Calculated properties

Cr2FePtNi2 [P4mm]; MS1; theoretical band gap: 0.00 eV
Al5P2AsSb2 [Cc]; GGA-PBEsol (remark: doubtful: it relaxed to a cell whose proportions differ from the given one's by over 8%); volume: 24.1 Å3/atom
M-type lutetium orthotantalate; r2SCAN meta-GGA; theoretical E_g^dir: 4.682 eV
TiSi3C4 [Amm2]; MACE-MPA-0 (machine-learned potential); ΔE_f: -0.12 eV/atom
MgVN2 [P63/mmc]; r2SCAN meta-GGA; magnetic moment: 0.23 μ_B/atom
Ag2GeSTe2 [Cmc21], uniaxial strain ∥ [100]: -0.8%; GGA-PBEsol; energy relative to the unstrained structure: 0.177 meV atom⁻¹; uniaxial normal stress (compression negative): -0.283 GPa
C5H12N2S [P21/c]; HSE06+D3(BJ); theoretical band gap: 5.08 eV
Zr4Pd3Au [Pm]; r2SCAN meta-GGA; volume: 19.3 Å3/atom
LiIr2AgO6 [R3]; GGA-PBEsol; N(E) within ~0.2 eV of E_F: 0.624 states/eV per atom
NaLiH2S2 [Pm]; SevenNet-l3i5+D3(BJ) (machine-learned potential); ΔE_f: -0.80 eV/atom
Nb3ReS6Se2 [Imm2]; HSEsol; theoretical band gap: 0.00 eV
Sr4Sc2C [I41/amd]; GGA-PBEsol; N(E) within ~0.4 eV of E_F: 2.043 states/eV per atom
AlSCl [R3m], uniaxial strain ∥ [11-20]: +1.6%; PET-OMAD-S+D3(BJ) (machine-learned potential); energy relative to the unstrained structure: 1.329 meV atom⁻¹; uniaxial normal stress (compression negative): 1.208 GPa
Al3BAs4 [R3m]; DFT-LDA; theoretical band gap: 0.39 eV
ZrTi5Ga2O2 [Amm2]; r2SCAN meta-GGA; theoretical band gap: 0.00 eV
Na2CeN2 [P-3m1]; r2SCAN meta-GGA; hole conductivity effective mass (directional harmonic mean): 1.405 m0
Sn2InTe4 [P2/m]; r2SCAN meta-GGA; bulk modulus B: 35 GPa
Ta2Cr3Ru [R-3m]; GGA-PBEsol; N(E) within ~0.2 eV of E_F: 1.453 states/eV per atom
V2RhS4Se2 [P3m1]; rMS-RPBEl; theoretical band gap: 0.00 eV
anatase TiO2 [I41/amd]; revM06; onset of the high-absorption region (α ≥ 10/μm): 6.186 eV; R(589 nm): 12.79 %; refractive index n (λ = 589 nm): 2.113; extinction coefficient κ (λ = 589 nm): 0.000; refractive index n (λ = 193 nm): 2.943; extinction coefficient κ (λ = 193 nm): 0.275 [experimental value: refractive index = 2.55 (anatase, in air)]
WSSe [P-6m2], biaxial ε_∥ = +1%, (0001) plane; DFT-LDA; theoretical E_g^dir: 0.756 eV [experimental value: WSSe (alloy, P63/mmc): optical gap = 1.77 eV (1 layer, micro-photoluminescence peak)]
Pb2CdSn3S6 [C2/m]; r2SCAN meta-GGA (remark: doubtful); electron effective mass m*: 0.19 m0
Mg2Cd2S3Se [R3m]; HSE06 hybrid DFT; ΔE_f: -1.12 eV/atom
PrAg2In [Fm-3m]; PBEsol+SOC (remark: not the ground state); N(E) within ~0.2 eV of E_F: 2.205 states/eV per atom; maximum local spin moment: 1.926 μ_B; maximum absolute m_orb over all atomic sites: 1.870 μ_B